Task: estimate the TPSS result for WNb2SnS8 (space group C2/m) (remark: doubtful: it includes the strain energy of another functional's geometry).
Answer: ΔE_f -0.69 eV/atom

Task: estimate the GGA-PBEsol result for Zr₂PbSnO₆ (space group #25).
Answer: ΔE_f -2.55 eV/atom

Task: estimate the PET-OMat-S (machine-learned potential) result for Pb₃S₂Se (space group #139) (+1% biaxial strain in the (001) plane).
Answer: frequency of the lowest Γ-point optical mode (negative values denote imaginary frequencies) -46.49 1/cm

Q: What does LDA give for CdLaLiSb₂ (space group #47)?
A: The density of states N(E) averaged over approximately E_F ± 0.2 eV is 0.362 states/eV per atom.

Task: estimate the GGA-PBEsol result for ordered In₀.₅Ga₀.₅As (space group #6).
Answer: ΔE_f -0.23 eV/atom

Q: What does EAM (force field) give for Cu (space group #139) (remark: doubtful: it relaxed to a cell whose proportions differ from the given one's by over 8%)?
A: The G_VRH is 31.67 GPa, the VRH-averaged elastic modulus E is 87.67 GPa, the elastic tensor component C11 is 131.3 GPa, the elastic tensor component C12 is 123.6 GPa, the elastic tensor component C44 is 87.92 GPa and the Poisson's ratio (Voigt–Reuss–Hill average) is 0.384.
In experiments on Cu (Fm-3m), the shear modulus is 44 GPa (approximate) and the Young's modulus is 124 GPa (wire). In experiments on Cu (fcc, Fm-3m), the Poisson's ratio is 0.33 (polycrystal).

Task: estimate the PET-MAD-S 1.6 (machine-learned potential) result for ordered Cd₀.₃₇₅Mg₀.₆₂₅ (space group #25).
Answer: ΔE_f -0.06 eV/atom

Task: estimate the rVV10 result for SnMoSSe3 (space group P3m1).
Answer: ΔE_f -0.27 eV/atom

Task: estimate the PBE+D3(BJ) result for alpha-quartz SiO₂ (at 20 GPa).
Answer: m_e* 0.46 mₑ
In the lab, SiO2 (amorphous) shows an electron mass of 0.5 m_e (film, tunnelling effective mass, thermally grown thin oxide, Fowler-Nordheim tunnelling).

Task: estimate the GGA-PBE result for a free-standing 2D crystal of Zr₂S₂SeTe.
Answer: density of states N(E) averaged over approximately E_F ± 0.2 eV 0.092 states/eV per atom

Q: What does r²SCAN give for half-Heusler BiNiY (space group #216)?
A: The bulk modulus is 88 GPa.

Q: What does GGA-PBEsol give for Ge₂Si (space group #119) (-2% biaxial strain in the (110) plane)?
A: The frequency of the lowest Γ-point optical mode (negative values denote imaginary frequencies) is 74.68 1/cm.

Task: estimate the r²SCAN result for Ruddlesden-Popper TiSr₂O₄ (at 4 GPa).
Answer: hole effective mass m_h* harmonically averaged over directions 1.476 mₑ

Task: estimate the GGA-PBE result for CuYF₂Cl₂ (space group #99) (remark: doubtful).
Answer: hole effective mass m_h* harmonically averaged over directions 1.062 mₑ

Q: What does vdW-DF-cx give for TiRuSr₂O₆ (space group #123) (at 8 GPa) (remark: doubtful)?
A: The magnetization M is 0.04 μB/atom.

Task: estimate the GGA-PBE result for Sn₂Co₃Mn₃ (space group #115) (-0.8% biaxial strain in the (001) plane).
Answer: magnetization M 1.53 μB/atom

Task: estimate the GGA-PBE result for Cd₂Na (space group #227).
Answer: frequency of the lowest Γ-point optical mode (negative values denote imaginary frequencies) 36.93 1/cm

Task: estimate the GGA-PBEsol result for AlGaInN₃ (space group #156) (+1.2% uniaxial strain along [0001]).
Answer: avg. transverse strain ε_T -0.284 %

Q: What does AM05 give for AgTe₃ (space group #160)?
A: The volume is 27.5 Å³ per atom.
In experiments on AgTe3 (R3m), the volume is 28.44 Å³/atom (diffraction).

Q: What does GGA-PBE give for In₃AlSc₂N₆ (space group #1) (+1.5% biaxial strain in the (010) plane)?
A: The volume is 14.8 Å³ per atom.

Task: estimate the PET-MAD-S 1.6 (machine-learned potential) result for CuZnTlSb2 (space group Pmmm) (remark: without LO-TO splitting).
Answer: top zone-centre optical mode 244 1/cm

Task: estimate the GGA-PBEsol result for WNbSe₄ (space group #187) (-3.6% biaxial strain in the (0001) plane, other dimensions held).
Answer: density of states N(E) averaged over approximately E_F ± 0.2 eV 0.524 states/eV per atom

Task: estimate the r²SCAN result for YAl4N5 (space group R-3m).
Answer: m_e* 0.52 mₑ

Q: What does MACE-MPA-0 (machine-learned potential) give for Y₂Mg₃P₄ (space group #215)?
A: The bulk modulus is 60 GPa.